Calculated properties

PbCdSe2 (R-3m), (11-20) surface, 8.3 Å film by HSE06@PBE -> E_vac − E_CBM 3.60 eV
Hf3TaC4 (R-3m), B substituting for C (next to 6 Hf), 1 in 16 by optB86b-vdW -> near-Fermi-level density of states (DOS, window half-width ≈ 0.4 eV) 0.222 states/eV per atom
Sb2Se2Te (R-3m), sheet, 1 layer by r2SCAN+D3(BJ) -> cleavage energy E_cl 0.34 J m-2
(0001)-oriented hcp elemental silver surface, 9.5 Å slab by SCC-DFTB (tight binding) -> surface energy 1.07 J m-2; vs experimental value: Ag (Fm-3m): mean surface energy = 1.14 J/m² (crystal-vapour)
TiNbFe4 (P63mc) by DFT (LDA) -> cell parameter a 4.625 angstrom, unit-cell parameter c 7.603 angstrom, density ρ 8.586 g/cm³, average nearest-neighbor distance ⟨d_NN⟩ 2.416 angstrom, mean separation ⟨d⟩ between iron and its 6 closest neighbors 2.328 angstrom
half-Heusler titanium nickel stannide, point defect Nb_Ti, 1 out of 8 by PET-OMat-S (machine-learned potential) -> substitution energy 0.75 eV
Sn2Pt2S4Te3Se, sheet by DFT (PBEsol) -> heat of formation -0.26 eV/atom
(001)-oriented E-phase TiNiSi surface, 13.9 Å slab by DFT (PBEsol) -> near-Fermi-level density of states (DOS, window half-width ≈ 0.2 eV) 0.698 states/eV per atom
MgCd2ZnTe4 (Cm) by HSE06@PBE -> calculated electronic band gap 1.73 eV
(110)-oriented cubic gallium(III) phosphide surface, 21.1 Å slab by DFT (r2SCAN) -> ionization potential 5.53 eV; vs experimental value: ionisation energy = 6.01 eV ((110) face)
ordered SnMoSe3.5S0.5 (Pm) by PBE+D3(BJ) -> near-Fermi-level density of states (DOS, window half-width ≈ 0.4 eV) 0.371 states/eV per atom
Na3Pb2 (C2/m) by DFT (LDA) -> heat of formation -0.15 eV/atom
ordered BiSbSe1.5Te1.5 (Cm) by PBE+D3 -> calculated minimum direct band gap 0.164 eV
Nb2O5 (Pmmn), (010) surface, 12.9 Å film by RPBE -> E_vac − E_CBM 4.35 eV; vs experimental value: Nb2O5 (phase not stated): electron affinity = 4.25 eV
Cs2PtCl3F3 (Fmm2) by DFT (r2SCAN) -> density ρ 4.393 g/cm³, average nearest-neighbor distance ⟨d_NN⟩ 2.398 angstrom, cell length b 10.36 angstrom, unit-cell parameter c 9.881 angstrom, mean nearest-neighbour (NN) separation for fluorine 1.967 angstrom, mean nearest-neighbour (NN) separation for chlorine 2.310 angstrom
Cr, (001) film, about 10 Å thick, with Co for the outermost Cr by DFT (LDA) -> magnetic moment 0.34 μ_B/atom
Li2CdSnGe2 (R3m) by PET-OMAD-S (machine-learned potential) -> heat of formation -0.21 eV/atom
(10-10)-oriented CoAg surface (R-3m), 3.9 Å slab by BLYP -> WF 4.14 eV
(101)-oriented RbFe2As2 surface (I4/mmm), 10.7 Å slab by DFT (LDA) -> calculated electronic band gap 0.00 eV; vs experimental value: bulk RbFe2As2 (I4/mmm): band gap = 0 eV (a metal, no gap)
TiSn2S6, point defect Hf_Sn in a sheet, 1 out of 6 by SCAN (remark: doubtful: the cells may differ in a second way, such as a distortion that only some of them made, so their differences needn't come from the stated change) -> E_vac − E_CBM 5.85 eV
Cd4S3Se (P3m1), neutral S vacancy (site 3 of 3), 32-atom cell, from the pure elements by PET-OMat-S (machine-learned potential) -> E_f 2.71 eV
pyrophanite (manganese(II) titanate) by revTPSS -> calculated widest DOS gap near the Fermi level E_F 1.460 eV, calculated energy of the lowest unoccupied state relative to the highest occupied state 1.460 eV
Ga4AlAs5 (Imm2) by HSE06@PBE -> calculated minimum direct band gap 1.394 eV; vs experimental value: Al0.2Ga0.8As (alloy, F-43m): band gap = 1.7 eV (film, host layers of quantum well solar cell)
Pb3SiC2, point defect Pb_Si^0 in a sheet, 24 atoms/cell by DFT (PBEsol) (remark: doubtful) -> WF 4.21 eV
Sc2BC2 (I4/mmm), point defect V_C^0, 25 atoms/cell by DFT (r2SCAN) -> average outward breathing displacement of the defect's nearest neighbours 0.046 angstrom, displacement d_max of the most displaced host atom 0.230 angstrom
W2CoNi (Pmmm) by DFT (PBEsol) -> near-Fermi-level density of states (DOS, window half-width ≈ 0.4 eV) 0.743 states/eV per atom
aluminum trichloride, point defect Ge_Al in a sheet, doped with 12.5% germanium by BLYP -> E_vac − E_CBM 6.35 eV
(110)-oriented LiMg2Pt surface (Fm-3m), 11.3 Å slab by WC (remark: doubtful: it includes the strain energy of another functional's geometry) -> surface energy 1.08 J m-2
Sn6Ge3Si5 (P1), point defect Sn_Si^0 (next to 2 Si and 2 Sn), 28 atoms/cell by DFT (PBE) -> near-Fermi-level density of states (DOS, window half-width ≈ 0.4 eV) 0.114 states/eV per atom
(100)-oriented Si2CGe surface (Pmn21), 11.7 Å slab by DFT (LDA) -> WF 4.96 eV
ordered Mg0.5Zn0.5Cl2 (C2/m), atomically thin sheet, 4 ML by DFT (LDA) -> cleavage energy E_cl 0.16 J m-2
(0001)-oriented β-germanium(IV) nitride surface, 4.6 Å slab by DFT (PBEsol) -> average nearest-neighbor distance ⟨d_NN⟩ 1.804 angstrom, separation of the film's two opposite outermost atomic planes 3.892 angstrom, closest atom–atom distance 1.750 angstrom